DFT results

O4 Sb1 Ta1 [Pnna, orthorhombic] | r²SCAN | bulk modulus (K): 102 GPa
La5MgZn6 [Immm] | r²SCAN | bulk modulus (K): 44.5 GPa
Ba6GeO2 [C2/m] | r2SCAN+rVV10 | bulk modulus (K): 10.2 GPa
Au1 Sc1 Sn1 Te3 [P21/m, monoclinic] | r2SCAN+rVV10 | bulk modulus (K): 32.8 GPa
F6 Ga2 Ti1 [P-3m1, trigonal] | r2SCAN+U+rVV10 | bulk modulus (K): 20.3 GPa
Sc3 Se1 Si1 [P21/m, monoclinic] | r²SCAN | bulk modulus (K): 71.2 GPa
Ag1 S2 Y1 [P2/m, monoclinic] | r²SCAN | bulk modulus (K): 46.6 GPa
In1 Mg5 Sc4 [C2/m, monoclinic] | r²SCAN | bulk modulus (K): 52.6 GPa
cubic π-SnS | r2SCAN+rVV10 | bulk modulus (K): 26.8 GPa; vs measured: SnS (Pnma): bulk modulus = 38.68 GPa (polycrystal, 97% dense, ultrasonic speeds)
La2ZnGe [P21/m] | r²SCAN | bulk modulus (K): 54.4 GPa
Ba4 Ga2 Zn3 [C2/m, monoclinic] | r²SCAN | bulk modulus (K): 24.3 GPa
As1 H1 O5 Sr1 Zn1 [P212121, orthorhombic] | r²SCAN | bulk modulus (K): 74.3 GPa
Ag3 As1 O4 [R3c, rhombohedral] | r²SCAN | bulk modulus (K): 77.4 GPa
Ag1 Ca8 N4 [I4/m, tetragonal] | r²SCAN | bulk modulus (K): 49.0 GPa
CaTe3O8 [C2/c] | r²SCAN | bulk modulus (K): 58.8 GPa
Mg3ScS4 [Cmmm] | r²SCAN | bulk modulus (K): 76.7 GPa
Sc4ZrZn5 [P4/mmm] | r²SCAN | bulk modulus (K): 87.4 GPa
Cu1 Ni4 S8 [F-43m, cubic] | r²SCAN | bulk modulus (K): 83.1 GPa
Ca10 O25 V6 [P-3, trigonal] | r²SCAN | bulk modulus (K): 40.8 GPa
Sb10 Sr11 [I4/mmm, tetragonal] | r2SCAN+rVV10 | bulk modulus (K): 37.4 GPa
InTaO4 [Pnc2] | r²SCAN | bulk modulus (K): 181 GPa; vs measured: InTaO4 (wolframite, P2/c): bulk modulus = 179 GPa
PbNb5Se8 [C2/m] | r²SCAN | bulk modulus (K): 70.3 GPa
Au2 In1 Zr3 [P4/mmm, tetragonal] | r²SCAN | bulk modulus (K): 115 GPa
Mo1 S4 Ta2 Te2 [P3m1, trigonal] | r2SCAN+rVV10 | bulk modulus (K): 34.7 GPa